Computed values

Compound & Symmetry & Case & observed & Method & Remark & Result \\
\hline
CuSe₂Br & P2₁/c & - & - & HSE06 & - & calculated band gap 1.63 eV \\
double perovskite InKCs₂F₆ & - & - & - & r2SCAN & without LO-TO splitting & ω_max(Γ) 502 cm-1 \\
CdPdLu & P-62m & - & - & isotropic Eliashberg theory in PBEsol & - & isotropic Eliashberg T_c 0.8 K \\
bismuth orthotantalate & P2/c & - & BiTaO4 (Pnna): volume = 13.72 Å³/atom (diffraction) & HSE06 & - & cell volume per atom 13.3 Å³ per atom \\
Nb₂TeI₃ & C2/m & - & - & r2SCAN+rVV10 & - & calculated band gap 0.52 eV \\
InRhCe & P-62m & - & - & PBEsol & - & cell volume per atom 21.1 Å³ per atom \\
LiN₂ & I4/mmm & - & - & PBE & - & cell volume per atom 10.6 Å³ per atom \\
TlHgF2 & C2/m & - & - & rev-vdW-DF2 & - & E_f -1.47 eV/atom \\
Pb₂K₂Te₃ & I2₁3 & - & - & a learned potential, which relaxed it where DFT didn't & - & MLIP-relaxed volume 34.96 Å³ per atom; E_form (relaxed and evaluated with an ML potential) -0.688 eV/atom; MLIP hull distance at the MLIP-optimized geometry 20 meV per atom \\
PaO₅I & P2₁2₁2₁ & - & - & r2SCAN & - & static dielectric constant ε_0 45.0 \\
LiCu5Be(BF4)F12 & P-1 & - & - & r2SCAN+rVV10 & - & bulk modulus B_0 65 GPa \\
GaRbO₂ & Pna2₁ & temperature: 300 & - & Boltzmann equation in r2SCAN & - & mean relative spectral width of the phonon modes at 300 K from Boltzmann transport theory at the r²SCAN level 8.6 % \\
Cs2NaAs7 & P1 & - & - & r2SCAN+rVV10 & - & total magnetic moment per atom 0.00 μ_B/atom \\
LiGe & I4₁/a & - & - & r2SCAN & - & elastic shear modulus 28 GPa; elastic modulus (E) 70 GPa \\
Bi₂Li₄KI & P4/mmm & - & - & r2SCAN+rVV10 & - & total magnetic moment per atom 0.00 μ_B/atom \\
cubic indium monophosphide & F-43m & temperature: 300, bands: hse06, carriers: electrons, doping: 19 & - & strained cells' stresses (r2SCAN) & - & longitudinal (P-wave) modulus fed into AMSET 114 GPa \\